With PBEsol, we obtain for ZnSiO3 (space group Ibam) an orientationally averaged electronic relative permittivity εr,∞ of 2.723 and a n_avg (long-wavelength limit, mean over directions) of 1.650. Experiment gives ZnSiO3 (amorphous) a refractive index of 1.65 (at 589 nm).
Calculations on Cu2GeS2Se (space group Imm2) with WC (remark: doubtful: it includes the strain energy of another functional's geometry) yield a heat of formation of -0.33 eV/atom.
Calculations on Nb3Zn (space group Pm-3m) (on the lattice of Zr3Zn) with r²SCAN yield a lowest optical phonon frequency at Γ (imaginary shown as negative) of 123.3 1/cm.
Calculations on P1 Pd1 Y1 (space group #194) with HSE06 (remark: doubtful) yield an average DOS within approximately ±0.2 eV of the Fermi level of 0.270 states/eV per atom.
Calculations on In1 Lu1 O3 (space group #74) with r²SCAN yield a V/N of 13.2 Å³ per atom.
With PBEsol, we obtain for Li1 O4 Sb1 Zn1 (space group #82) a total (electronic + ionic) dielectric constant of 7.0.
With HSE06, we obtain for tellurium dioxide (space group #43) ((001) in-plane biaxial strain of +2%) a theoretical smallest valence-to-conduction band gap at the same k-point of 4.984 eV. Experimentally, unstrained TeO2 (alpha-TeO2 (paratellurite), P41212) has a smallest direct gap of 3.79 eV (powder, diffuse reflectance spectroscopy).
With PET-MAD-S 1.6 (machine-learned potential), we obtain for Ca4 Cl1 Sb1 Te2 (space group #139) a V/N of 31.4 Å³ per atom.
With vdW-DF3-opt1, we obtain for Al1 C1 N1 Si1 (space group #156) ((11-20) plane strained biaxially by +3%, remaining dimensions unchanged) an energy relative to the unstrained structure of 28.38 meV per atom and an average in-plane stress (σxx + σyy)/2 (tensile > 0) of 13.83 GPa.
Calculations on Ag1 Au5 Fr2 S4 (space group #2) with BEEF-vdW yield a heat of formation of -0.55 eV/atom.
With WC, we obtain for hafnium diantimonide (space group #129) a theoretical band gap of 0.00 eV.
Calculations on Cd1 K1 Na1 S2 (space group #13) (with the lattice vectors of KAgCdS2) with r²SCAN (remark: without LO-TO splitting) yield a highest phonon wavenumber at q = 0 (without LO–TO splitting) of 414 1/cm.
Calculations on Cd2HfO4 (space group C2/m) (+2.25% biaxial strain in the (001) plane) with HSE06 yield a lattice constant a of 11.66 angstrom, a cell parameter along the b axis of 3.383 angstrom, a c lattice constant of 5.627 angstrom, a mass density of 7.525 g/cm^3, an average nearest-neighbor distance ⟨dNN⟩ of 2.089 angstrom and a shortest O–neighbor distance in the first coordination shell of 2.068 angstrom.
Calculations on Ni1 Rh1 W2 (space group #25) with HISS yield a V/N of 13.6 Å³ per atom.
With HSE06, we obtain for La1 Pd1 Si1 (space group #187) (uniaxially strained by -1.2% along [1-100]) a lowest optical phonon frequency at Γ (imaginary shown as negative) of 98.28 1/cm.
With LDA, we obtain for Al2 Se5 (space group #12) (uniaxially strained by -3% along [010]) a V/N of 23.3 Å³ per atom.
Calculations on Bi1 Nb2 O8 Sb1 (space group #8) with PBEsol yield a theoretical band gap of 2.03 eV.
Calculations on Cd1 Ge1 Na2 Se4 (space group #82) with r²SCAN yield an orientationally averaged electronic relative permittivity εr,∞ of 4.858, a n_avg (long-wavelength limit, mean over directions) of 2.204 and a birefringence (ne − no) of 0.029.
With r2SCAN+D3(BJ), we obtain for S3 Te1 W2 (space group #156) (uniaxially strained by -2% along [11-20]) (remark: without LO-TO splitting) a highest phonon wavenumber at q = 0 (without LO–TO splitting) of 432 1/cm.
With HSE06, we obtain for Ca1 S1 Se1 Y1 (space group #160) ([0001], [1-100] shear strain component = +3.6%) an average DOS within approximately ±0.2 eV of the Fermi level of 0.307 states/eV per atom, an avg. Fermi velocity vF of 6.887 10⁵ m/s, an energy relative to the unstrained structure of 5.719 meV per atom and a shearing stress of 2.238 GPa.
Calculations on alpha-sodium cobalt oxide ((0001) in-plane biaxial strain of -2%) with AM05+U yield a V/N of 9.0 Å³ per atom.
With HSE06, we obtain for Zr2Zn3Ga (space group Pmm2) a theoretical band gap of 0.00 eV.
With HSE06, we obtain for Al5 Ir3 (space group #10) (with the lattice vectors of Ag3Al5) an average DOS within approximately ±0.2 eV of the Fermi level of 0.420 states/eV per atom.
Calculations on Al1 Ga1 La2 (space group #38) with MACE-MPA-0 (machine-learned potential) (remark: without LO-TO splitting) yield a highest phonon wavenumber at q = 0 (without LO–TO splitting) of 208 1/cm.